When Pb4Sn3S7 in C2 is calculated with DFT (PBEsol), the lattice constant a is 7.133 Å, the lattice constant b is 28.89 Å and the lattice constant c is 4.118 Å. We ran DFT (PBEsol) on Ga7N3Sb3As in P1, #1 and found that its volume is 18.7 Å³/atom. We ran DFT (PBEsol) on SrCo2Ga5 in Immm and found that its lowest optical phonon at the zone centre (negative if imaginary) is 47.41 cm⁻¹. When CsVI3 in P63/mmc is calculated with HSE06 hybrid DFT (remark: not the ground state), the lattice constant a is 8.276 Å, the lattice constant c is 7.005 Å, the density is 4.513 g/cm³, the mean distance to the nearest neighbour is 3.123 Å and the shortest distance between two atoms is 2.869 Å. Experimentally, it has a = 8.124, c = 6.774 Å (diffraction). We ran LAK on a (110)-oriented surface of TaRuAu in I4mm, #107 (d_slab = 7.0 Å) and found that its work function is 4.76 eV. When lead incorporated on the aluminum sublattice in AlB4N5 in I-4, #82 (site fraction 1/4) is calculated with rMGGAC, the net spin moment of the cell is 1.002 μB and the largest spin moment on one atom is 0.210 μB. When a slab model of the (110) surface of Hf2ZnIn (around 8 angstroms thick, outermost indium swapped out for magnesium) is calculated with HSE06 hybrid DFT, the work function is 3.96 eV. When the (110) surface of Rb4HfTe4 in I-42m (15.7 Å film) is calculated with DFT (PBEsol), the ionization energy is 4.22 eV.